r2SCAN+D4 run on zinc-blende AlAs in F-43m, -1% uniaxial strain along [111] finished: volume = 22.5 Å³ per atom [expt.: unstrained AlAs (F-43m): volume 22.67 Å³/atom (diffraction)]
r²SCAN run on orthorhombic NbTi3Si2Ge2 in Pmmm, +1.5% uniaxial strain along [001] finished: mean density of states in a window of roughly ±0.2 eV centred on E_F = 0.555 states/eV per atom, total energy per atom referenced to zero strain = 1.843 meV/atom, axial stress under uniaxial loading (tensile positive) = 2.252 GPa
SevenNet-l3i5 (machine-learned potential) run on Mg3CdS4 in P-43m, -3% biaxial strain in the (111) plane finished: volume = 23.0 Å³ per atom
GLLB-SC run on cubic Cs2KInI6 in Fm-3m, +2.4% biaxial strain in the (001) plane finished: conduction-band effective mass = 0.43 m0
r²SCAN run on elpasolite Cs2LiLaCl6 in Fm-3m, +1.5% shear strain between [001] and [110] finished: frequency of the lowest Γ-point optical mode (negative values denote imaginary frequencies) = 23.74 cm^-1, mean electronic dielectric constant ε_∞ = 2.777, static refractive index n(0) averaged over directions = 1.666
GFN1-xTB (tight binding) run on rutile TiO2, +1.8% shear strain between [110] and [001] finished: calculated minimum direct band gap = 1.486 eV [expt.: unstrained TiO2 (rutile, P42/mnm): smallest direct gap 3.2 eV]
GGA-PBE run on SnTe2, sheet finished: mean density of states in a window of roughly ±0.2 eV centred on E_F = 0.506 states/eV per atom, average in-plane Young's modulus Y_2D = 17.56 N/m
GGA-PBE run on orthorhombic Cs2NiAs2 in Cmcm finished: formation enthalpy = -0.42 eV per atom
B3LYP run on GaPO4 in C2221, -1.6% uniaxial strain along [010] finished: calculated minimum direct band gap = 6.774 eV [expt.: unstrained GaPO4 (P3121): band gap 7.1 eV]
LDA run on tetragonal NiCu2Zn in P4/mmm finished: volume = 10.9 Å³ per atom [expt.: volume 12.01 Å³/atom (diffraction)]
GGA-PBEsol run on tetragonal NiCoSi2 in P4/mmm, on the lattice of RuCoSi2 finished: mean density of states in a window of roughly ±0.2 eV centred on E_F = 0.622 states/eV per atom, Fermi velocity averaged over the Fermi surface = 3.877 10⁵ m/s, direction-averaged Drude plasma frequency = 5.340 eV, basal-plane Drude plasma energy ħω_p = 5.571 eV, intraband plasma energy for polarisation parallel to the c axis = 4.846 eV, direction-averaged ρλ = 8.481 10⁻¹⁶ Ω m²
LDA run on alpha-SnO in P4/nmm, +2% biaxial strain in the (001) plane finished: volume = 16.9 Å³ per atom [expt.: unstrained SnO (P4/nmm): volume 17.48 Å³/atom (diffraction)]
r²SCAN run on Ru4GeSi3 in R3, +2.4% uniaxial strain along [0001] finished: volume = 13.5 Å³ per atom
GGA-PBEsol run on InAl3As4 in Cm finished: volume = 24.1 Å³ per atom
rev-vdW-DF2 run on GeY2Sb2Te7 in P3m1 finished: density = 5.997 g/cm³, average nearest-neighbor distance = 3.009 angstrom, lattice parameter along the a axis = 4.298 angstrom, lattice constant c = 24.01 angstrom, mean distance d_avg of the 6 nearest atoms from the Y site = 3.073 angstrom
PBE+D3(BJ) run on hexagonal GaAlB2N4 in P-6m2, at 2 GPa finished: directional harmonic mean hole mass ⟨1/m_h*⟩⁻¹ = 0.558 m0
r2SCAN+D3(BJ) run on tetragonal H2S in P4_2nm (remark: doubtful) finished: directional harmonic mean hole mass ⟨1/m_h*⟩⁻¹ = 1.324 m0
GGA-PBEsol run on hexagonal TaWAl6 in P-6m2 finished: mean density of states in a window of roughly ±0.2 eV centred on E_F = 0.610 states/eV per atom
AM05 run on cubic HfSi2 in Fm-3m finished: calculated E_g = 0.00 eV [expt.: HfSi2 (Cmcm): band gap 0 eV (metallic, no gap)]
HSE03 run on rhombohedral Pb6SnTe7 in R-3 finished: calculated minimum direct band gap = 0.756 eV
PBE+D3(BJ) run on monoclinic BiSb3Se2Te4 in Cm, +1.5% uniaxial strain along [010] finished: total energy per atom referenced to zero strain = 1.137 meV/atom, axial stress under uniaxial loading (tensile positive) = 0.810 GPa
GGA-PBE run on orthorhombic BaSrHf2O6 in Pmm2, +2% biaxial strain in the (100) plane (remark: doubtful) finished: directional harmonic mean hole mass ⟨1/m_h*⟩⁻¹ = 1.558 m0
rev-vdW-DF2 run on hexagonal Ga2NP in P-6m2 (remark: doubtful) finished: mean density of states in a window of roughly ±0.2 eV centred on E_F = 0.068 states/eV per atom
MACE-MPA-0 (machine-learned potential) run on trigonal Mn3Ni6InGa2 in P-3m1, +2.4% biaxial strain in the (0001) plane, other dimensions held finished: total energy per atom referenced to zero strain = 15.46 meV/atom, average in-plane stress (tensile positive) = 7.491 GPa